At the optB88-vdW level, a neutral Sn interstitial in NbSnPt2S8 (C2/m) (24-atom cell, from the pure elements) (remark: doubtful: it includes the strain energy of another functional's geometry) shows a defect formation enthalpy ΔHf of 1.4 eV.
According to PET-OMat-S (machine-learned potential), a neutral S vacancy (site 2 of 2) in Pb7S3Se4 (C2/m) (28-atom cell, from the pure elements) has a defect formation enthalpy ΔHf of 2.1 eV.
According to DFT-LDA, substitutional calcium on the magnesium site (Ca_Mg) in MgFeBi2O6 (#146) (1/4 substitution) (remark: doubtful: it includes the strain energy of another functional's geometry) has a substitution energy E_sub of 0.1 eV.
According to PET-OMat-S (machine-learned potential), Y6RuRh5 (#65) has a mean atomic volume of 20 Å3/atom.
At the r²SCAN level, Na2ZnSiSe4(100) surface (#82) (film 16.6 angstroms in thickness) shows a conduction band minimum below the vacuum level of 3.3 eV.
At the r²SCAN level, substitutional antimony on the tin site (Sb_Sn) in SnS2 (#122) (1/10 substitution) shows a substitution energy E_sub of 1.7 eV.
According to GGA-PBEsol, a (001)-oriented film of ordered Ba0.5Sr0.5 (t ≈ 10 Å, outermost Ba atoms replaced with Cs) has a work function Φ of 2.2 eV.
At the AM05 level, a neutral vacancy on the magnesium sublattice (V_Mg) (site 1 of 7) in Mg14NiSn (#38) (32 atoms per supercell) shows an electronic DOS in a window of about ±0.4 eV centered on the Fermi energy of 0.410 states/eV per atom.
According to HSE, Hf3RhS6(11-20) surface (#148) (film 9.1 angstroms in thickness) has a work function Φ of 4.9 eV.
According to GAM, substitutional indium on the silver site (In_Ag) (site 1 of 3) in Ag5Cu2 (#166) (1/20 substitution) (remark: doubtful) has an electronic DOS in a window of about ±0.4 eV centered on the Fermi energy of 0.273 states/eV per atom.
According to HSE, substitutional platinum on the nickel site (Pt_Ni) in γ′-Ni3Al (1/24 substitution) (remark: doubtful) has a substitution energy E_sub of -0.8 eV.
At the HSE12s+SOC level, In2AlSb3 (#8) shows a computed Eg of 0.0 eV.
According to GFN1-xTB (tight binding), substitutional tin on the boron site (Sn_B) in cubic BAs (#216) (1/27 substitution) has a computed largest Eg near the Fermi energy of 0.911 eV and a computed HOMO-LUMO gap of 0.000 eV. Experiment gives undoped BAs (cubic (zinc blende), F-43m) a band gap of 1.82 eV (single crystal, 300 K, UV-visible absorption).
According to rev-vdW-DF2, PtPd4Bi(100) surface (#12) (film 9.3 angstroms in thickness) has a work function Φ of 5.0 eV.
According to r²SCAN, neutral antisite aluminum on the tin sublattice (Al_Sn) (site 3 of 4) in ZrMn6AlSn5 (#187) (39-atom simulation cell, with respect to the elemental phases) (remark: doubtful: it includes the strain energy of another functional's geometry) has a defect formation enthalpy ΔHf of -0.5 eV.
According to GGA-PBEsol, Cs2IrOCl5 (#63) has a mean atomic volume of 28 Å3/atom.
According to vdW-DF, a neutral native carbon interstitial (C_i) in Hf4MoC5 (#166) (30 atoms per supercell) has an electronic DOS in a window of about ±0.4 eV centered on the Fermi energy of 0.225 states/eV per atom.
At the HSE level, Lu substituting for Sc (site 1 of 2) in YSc4In2N7 (C2/m) (12.5% Lu) shows a computed largest Eg near the Fermi energy of 1.936 eV and a computed HOMO-LUMO gap of 1.936 eV.
At the HSE level, the (100) surface of Al3B2As5 (I-4m2) (3.7 Å film) shows a conduction band minimum below the vacuum level of 3.5 eV.
At the GGA-PBEsol level, substitutional indium on the gallium site (In_Ga) in Be2CuGaTe4 (#121) (1/4 substitution) shows a substitution energy E_sub of 0.2 eV.
According to GGA-PBEsol, rhombohedral BaBiO3 (remark: doubtful: the average over energy may be far from the value at the Fermi level itself, and can even change the other way) has an electronic DOS in a window of about ±0.4 eV centered on the Fermi energy of 0.078 states/eV per atom.
According to BEEF-vdW, TiFe4In (#216) (remark: doubtful) has an electronic DOS in a window of about ±0.4 eV centered on the Fermi energy of 0.781 states/eV per atom, a near-EF spin polarization of -10.91 % and a highest spin magnetic moment among all atomic sites of 2.007 μ_B.
At the HSEsol+SOC level, a (100)-oriented film of NiAu5 (t_film ≈ 13 Å, surface ∥ parent {100}_tet, Ag replacing the outermost Au) shows an electronic DOS in a window of about ±0.2 eV centered on the Fermi energy of 0.357 states/eV per atom.
At the PBEsol0 level, Sn2Pb3STe4 (#44) shows a median of the energy distribution of optical transitions of 2.841 eV.